Crystal & Space group & Case & expt. & Functional & Result \\
\hline
rock-salt lutetium(III) nitride & - & (001)-oriented surface, film thickness 14.1 Å & - & PBE & ionization potential 3.28 eV \\
chromium silicon tritelluride (CrSiTe3) & - & 2D sheet & - & r2SCAN & maximum site-projected spin moment 3.329 μ_B \\
trigonal Ga3InSe2Te2 & P3m1, no. 156 & neutral Ga self-interstitial (Ga(i)), supercell size: 32 atoms & - & PBE+D3(BJ) & maximum host-atom displacement Δr_max 0.251 Å \\
orthorhombic HfO8Zr3 & Immm, no. 71 & (010)-oriented surface, film thickness 3.5 Å & - & r2SCAN & surface energy γ 2.16 J/m² \\
hexagonal iron monoantimonide (FeSb) & P63/mmc, no. 194 & (10-10)-oriented surface, film thickness 3.4 Å & - & PBEsol & mean density of states in a window of roughly ±0.2 eV centred on E_F 1.182 states/eV per atom; spin polarization P close to the Fermi level -84.09 %; maximum site-projected spin moment 2.337 μ_B \\
orthorhombic Si3Sn & Pmma, no. 51 & (001)-oriented surface, H-passivated thin film, t = 11.4 Å & - & PBE & mean density of states in a window of roughly ±0.2 eV centred on E_F 0.049 states/eV per atom \\
PbSb2O6-type calcium metaantimonate & P-31m, no. 162 & - & volume 13.27 Å³/atom (294 K, diffraction) & PBE & volume 13.9 Å3/atom \\
rhombohedral CNTi2 & R-3m, no. 166 & (11-20)-oriented surface, film thickness 7.5 Å & - & WC & mean density of states in a window of roughly ±0.2 eV centred on E_F 0.335 states/eV per atom \\
tetragonal Ge4Pt & P4/nbm, no. 125 & (101)-oriented surface, film thickness 7.6 Å & - & PBEsol & average nearest-neighbour interatomic distance 2.516 Å; slab thickness between the outermost nuclei 6.274 Å; smallest interatomic separation 2.468 Å \\
tetragonal Al3Ru2 & I4/mmm, no. 139 & - & - & PBEsol & formation energy per atom -0.67 eV/atom \\
hexagonal MoN2Zr & P-6m2, no. 187 & - & - & SevenNet-0 (machine-learned potential) & minimum optical phonon frequency ω_min at the Γ point (imaginary modes negative) 127.9 1/cm \\
monoclinic Mo2S3Se & Cm, no. 8 & - & - & r2SCAN+D3(BJ) & volume 18.5 Å3/atom \\
Br4Cr4O3S & - & 2D sheet & - & PBEsol & average nearest-neighbour interatomic distance 2.175 Å; thickness excluding van der Waals radii 5.473 Å; unit-cell parameter a 6.614 Å; unit-cell parameter b 8.139 Å; average nearest-neighbor distance around S (CN = 4) 2.251 Å; average nearest-neighbor distance around O (CN = 4) 2.048 Å \\
rutile VO2 & P42/mnm & - & - & vdW-DF-cx & net magnetization 0.33 μ_B/atom \\
Cs3Sr2PbCl9 & P-3m1 & - & - & PET-OMAD-S (machine-learned potential) & volume 35.5 Å3/atom \\
orthorhombic GeNi2Si & Pmc21, no. 26 & (010)-oriented surface, film thickness 17.2 Å & - & PBEsol & electron work function 4.44 eV \\